NaScAg2Cl6 (R3), +0.75% biaxial strain in the (0001) plane | r²SCAN | ε(0) 9.4
GaB₄N₃P₂ (Imm2) | GGA-PBEsol (remark: doubtful) | ε(0) 11.3
ScGaAl₂O₆ (R3m) | r²SCAN | ε(0) 16.0
Ag₂VPO₆ (C2/m), external pressure of 4 GPa | r²SCAN | ε(0) 14.4
tetragonal scheelite BiVO₄, under uniaxial strain of -1% in the [001] direction | r²SCAN | ε(0) 68.4 [measured: unstrained BiVO4 (C2/c): static permittivity = 68 (polycrystal, microwave measurement at 5 GHz)]
rock salt MgSe, under uniaxial strain of -4.5% in the [111] direction | DFT-LDA | ε(0) 15.9
Cs₂PdH₆ (Fm3̄m) | r²SCAN | ε(0) 5.5
Sn₂HfGeN₄ (Cm), uniaxially strained by +3% along [010], zero transverse strain | r²SCAN | ε(0) 19.8
InAlWO₆ (P3̄1c), under biaxial strain of +3% in the (0001) plane, other dimensions fixed | r²SCAN+D3(BJ)-ATM | ε(0) 29.6
CsAgOsO₄ (I4̄), using the CsNaOsO₄ cell parameters | GGA-PBEsol (remark: doubtful) | ε(0) 7.7
Be₂Cd₃STe₄ (Imm2) | r²SCAN | ε(0) 10.5
Mg₄ZnCdS₆ (C2/m) | GGA-PBEsol | ε(0) 23.8
BaCa₂Se₂S (Imm2) | r²SCAN | ε(0) 18.4
LiCuGa₂Se₄ (I4̄), under uniaxial strain of +0.75% in the [110] direction | GGA-PBEsol (remark: doubtful) | ε(0) 10.9
wolframite-type MgMoO₄, external pressure of 4 GPa | r²SCAN+D3(BJ) | ε(0) 13.8 [measured: MgMoO4 (C2/m) at ambient pressure: static permittivity = 7.07 (ceramic, at microwave frequency)]
Mg2ZnAsClI2 (Pm) | r²SCAN | ε(0) 6.7
SrBeSbH (P3m1) | AM05 | ε(0) 14.2
Cs₂MgI₂Br₂ (I4/mmm) | GGA-PBEsol | ε(0) 7.7
Ca3Ga2As4 (C2/c) | r²SCAN (remark: doubtful) | ε(0) 20.4
Ga₂BP₃ (Imm2) | GGA-PBEsol (remark: doubtful) | ε(0) 12.2
Mg3Zn3S2Se4 (Cm) | GGA-PBEsol | ε(0) 8.5
NaBaSF (P4/nmm) | r²SCAN+D3(BJ)-ATM | ε(0) 10.3
Mg₆SO₃Se₂ (P1), +1% equibiaxial strain in (100) | GGA-PBEsol | ε(0) 9.0
Sr₆SnS₈ (Fm3̄m) | GGA-PBEsol (remark: doubtful) | ε(0) 10.9
RbClF₂ (C2/m), using the CsClF₂ cell parameters | r²SCAN | ε(0) 7.8
delafossite CuGaO₂ (R3̄m), under uniaxial strain of -0.8% in the [0001] direction | r²SCAN | ε(0) 9.7
CsCl₂ (C2/m) | GGA-PBEsol | ε(0) 9.2
Sr2ZrPbO6 (P21/c) | GGA-PBEsol | ε(0) 25.8
NaCuC2 (P4/mmm), +2% biaxial strain in the (110) plane, other dimensions held | r²SCAN+D4 (remark: doubtful) | ε(0) 6.3
CsRbTe (P4/nmm) | r²SCAN | ε(0) 5.7
ZrSiC₂ (P6₃mc) | GGA-PBEsol (remark: doubtful) | ε(0) 20.1
Y₂Hf₂O₇ pyrochlore | GGA-PBEsol | ε(0) 39.1